diamond-cubic Ge: calculated and measured properties

### Density
| source | value | notes |
|---|---|---|
| PBE | 5.046 g/cm³ | calculated |
| r²SCANh | 5.33 g/cm³ | calculated |
| HSE06 | 5.26 g/cm³ | calculated |
| HSEsol | 5.4 g/cm³ | calculated |
| rev-vdW-DF2 | 5.143 g/cm³ | calculated |
| LDA | 5.418 g/cm³ | calculated |
| r²SCAN | 5.28 g/cm³ | calculated |
| PBEsol | 5.281 g/cm³ | calculated |
| r²SCAN+rVV10 | 5.34 g/cm³ | calculated |
| experiment | 5.32 g/cm³ | α |
| experiment | 5.323 g/cm³ | cubic, 298 K |
| experiment | 5.3 g/cm³ | grey-white form |

### Melting point
| source | value | notes |
|---|---|---|
| r²SCAN | 1350 K | calculated |
| experiment | 937.4 °C, or 1210.5 K | - |
| experiment | 936 °C, or 1209 K | at 1 atm |
| experiment | 1210 K | handbook value |

### C12
| source | value | notes |
|---|---|---|
| vdW-DF3-opt2 | 39.5 GPa | calculated |
| BEEF-vdW | 33.4 GPa | calculated |
| PET-MAD-S 1.6 (machine-learned potential) | 42.16 GPa | calculated |
| HSE06 | 45.5 GPa | calculated |
| PBEsol | 44.02 GPa | calculated |
| GFN1-xTB (tight binding) | 51.98 GPa | calculated |
| r²SCANh | 46.2 GPa | calculated |
| OFR2 | 35.8 GPa | calculated |
| HSE06+D3 | 50.5 GPa | calculated |
| revTPSS | 43.8 GPa | calculated |
| r²SCAN | 44.13 GPa | calculated |
| PBE | 37.26 GPa | calculated |
| LDA | 45.38 GPa | calculated |
| PBE0 | 46.4 GPa | calculated |
| experiment | 48 GPa | diamond |